Calculated properties

1. GaZn$_2$CuTe$_4$ in I$\bar{4}$2m, no. 121, substitutional Cr impurity at the Ga site: the study of a defect (r2SCAN, against HSE06's band edges) mid-gap defect formation energy in the most favourable chemical-potential limit 0.95 eV
2. spinel Rh$_2$CuS$_4$: r2SCAN+rVV10 atomic volume 16.6 Å^3/atom [experimental value: volume = 16.76 Å³/atom (diffraction)]
3. Er3InS6 in Pnnm, no. 58: DFT (r2SCAN) (remark: 4f moments left out) magnetization M 0.00 μ_B/atom
4. Zn$_2$BaO$_3$ in Immm, no. 71, (0 1 1) facet: DFT (r2SCAN) ΔE$_{ads}$ (molecularly adsorbed H$_2$O, this calculation's functional) -1.02 eV
5. IrRhCa$_2$O$_6$ in C2/m, no. 12: DFT (r2SCAN) theoretical density 6.98 g/cc, cohesive energy per atom 5.28 eV atom⁻¹, D(E$_F$) 0.24 per eV per atom
6. Al$_2$Nb$_3$ in P4/mbm, no. 127: DFT (r2SCAN) bulk elastic modulus 166 GPa
7. BaSi$_2$B$_2$O$_8$ in Pnma, no. 62: DFT (r2SCAN) atomic volume 11.7 Å^3/atom [experimental value: volume = 11.57 Å³/atom (diffraction)]
8. CuZr$_4$O$_2$ in Cmcm, no. 63: DFT (r2SCAN) theoretical density 7.21 g/cc, formation energy with respect to competing phases 51 meV atom⁻¹, cohesive energy per atom 6.30 eV atom⁻¹, D(E$_F$) 0.45 per eV per atom
9. Sr$_{24}$InSb$_8$O$_{24}$B$_7$ in P$\bar{6}$m2, no. 187: r2SCANh calculated bandgap 2.68 eV
10. β-TaON, (1 1 1) facet: DFT (PBEsol) specific surface energy 1.53 J m⁻²
11. TaHf$_4$Ca$_{23}$O$_{32}$ in Cmmm, no. 65: DFT (r2SCAN) maximum local magnetic moment 1.19 μB, J$_s$ 0.00 T, energy of the lowest non-ferromagnetic order relative to the ferromagnetic state -7 meV per magnetic atom
12. ZnBa$_2$N$_2$ in I4/mmm, no. 139: hybrid DFT (HSE06) calculated smallest direct band-gap energy E$_g$,dir 1.39 eV, theoretical density 5.43 g/cc, formation energy with respect to competing phases -14 meV atom⁻¹